Computed values

hafnium platinum selenide (HfPt₂Se₆) (space group #148) by r2SCAN+D3(BJ)-ATM -> volume 23.6 Å³ per atom
Rb-Cs-Au-Bi compound RbCsAuBi (space group #40) by SevenNet-0 (machine-learned potential) -> volume 43.5 Å³ per atom
K₃PS₃ (space group #160) by r²SCAN -> volume 27.4 Å³ per atom
Ag2GaAlO4 (space group Pnnm) by PET-OMAD-S (machine-learned potential) -> volume 11.4 Å³ per atom
ZnPInS₄ (space group #74) by GGA-PBEsol -> volume 19.7 Å³ per atom
CdGa2GeO6 (space group P-3m1) by rVV10 -> volume 12.2 Å³ per atom
chalcopyrite silver gallium telluride, -2.25% strain applied along the [110] axis by r²SCAN -> volume 30.5 Å³ per atom; vs measured: unstrained AgGaTe2 (I-42d): volume = 29.51 Å³/atom (diffraction)
Ga₂AsP (space group #8) by PET-OMAD-S (machine-learned potential) -> volume 21.4 Å³ per atom